DFT results

In the lab, PbZnF6 (R-3) shows a volume of 13.86 Å³/atom (diffraction). Within AM05, PbZnF6 [No. 148] is found to have an atomic volume of 14.0 Å³/atom.
Within GGA-PBEsol, Bi2PtLa [No. 129] is found to have a formation enthalpy of -0.71 eV/atom.